When Mg2PN3 (Cmc21) is measured, the volume is 10.87 Å³/atom (diffraction). At the HSE06+D3 level, Mg₂PN₃ [Cmc2₁] shows a volume of 10 Å3/atom.

At the DFT (r2SCAN) level, Ba2Zr3Nb4O18 [P21/c] shows a volume of 14 Å3/atom.

According to DFT (PBEsol), Ti3Cr2Ge3 [P63/mcm] has a volume of 14 Å3/atom.

At the hybrid DFT (HSE06) level, Tb₃GaS₂ [I4/mmm] (NSP calculation) shows a volume of 23 Å3/atom.

At the DFT (r2SCAN) level, Pd₃As [Pnma] shows a volume of 16 Å3/atom.

According to r2SCAN+rVV10, CdGa4Sb4Se [Cm] has a volume of 28 Å3/atom.

At the optB88-vdW level, WSeS [P3̄m1] shows a volume of 20 Å3/atom.

According to DFT (r2SCAN), LaNiZn [P6̄2m] has a volume of 20 Å3/atom.

According to DFT (r2SCAN), Ba₃As₂O₆ [R3̄m] (NSP calculation) has a volume of 18 Å3/atom.

According to r2SCAN+rVV10, La₄CoBi₂ [I4/mmm] has a volume of 32 Å3/atom.

Experimentally, NiSi (Pnma) has a volume of 12.15 Å³/atom (diffraction). According to DFT (r2SCAN), MnP-type NiSi [Pnma] has a volume of 12 Å3/atom.

At the r2SCAN+rVV10 level, Sr₃Rh₂Sb₂ [Pbcm] shows a volume of 26 Å3/atom.

According to hybrid DFT (HSE06), Sm₂Bi₂Ti₃O₁₂ [I4/mmm] has a volume of 12 Å3/atom.

At the hybrid DFT (HSE06) level, La₄Al₆O₁₅ [C2/c] shows a volume of 14 Å3/atom.

According to OFR2, Pd₄S [P4̄2₁c] has a volume of 15 Å3/atom.

Experiment gives Bi2Fe4O9 (Pbam) a volume of 13.34 Å³/atom (diffraction). According to r2SCAN+rVV10, Bi₂Fe₄O₉ [Pbam] has a volume of 13 Å3/atom.

At the DFT (r2SCAN) level, BaAu₂Ga₂ [Pnma] shows a volume of 23 Å3/atom.

At the r2SCAN+rVV10 level, ZrW17Se36 [P-6m2] shows a volume of 21 Å3/atom.

At the DFT (r2SCAN) level, LiBiSiO₄ [Pnma] shows a volume of 12 Å3/atom.

According to r2SCAN+rVV10, Ba₃Ca₄Sn₄ [Immm] has a volume of 36 Å3/atom.

At the DFT (r2SCAN) level, PrZnGeO [P4/nmm] shows a volume of 19 Å3/atom.

According to DFT (r2SCAN), Ta₂Nb₅W₅ [C2/m] has a volume of 17 Å3/atom.

Experiment gives NdMn12 (I4/mmm) a volume of 13.87 Å³/atom (diffraction). At the DFT (r2SCAN) level, NdMn₁₂ [I4̄m2] shows a volume of 16 Å3/atom.

According to DFT (r2SCAN), ordered CuAlTe₀.₅Se₁.₅ [C2] has a volume of 23 Å3/atom.

According to rev-vdW-DF2, Bi₄Sb₂Se₃ [P3̄m1] has a volume of 30 Å3/atom.

According to DFT (r2SCAN), Mn₅Ga₂Si [I4/mmm] has a volume of 13 Å3/atom.

According to DFT (r2SCAN), ZnZrN₂ [Pna2₁] has a volume of 14 Å3/atom.

Experimentally, Cu2MgSiSe4 (Pmn21) has a volume of 21.98 Å³/atom (293 K, diffraction). At the hybrid DFT (HSE06) level, wurtzite-stannite Cu₂MgSiSe₄ shows a volume of 22 Å3/atom.

At the DFT (r2SCAN) level, Fe₅Ni [Cmmm] shows a volume of 12 Å3/atom.

At the hybrid DFT (HSE06) level, Dy₆MoO₁₂ [R3̄] shows a volume of 13 Å3/atom.

At the HSEsol level, Cu2Al2Se3S [C2] shows a volume of 20 Å3/atom.

At the r2SCAN+rVV10 level, ZnInAsTe [Pmm2] shows a volume of 28 Å3/atom.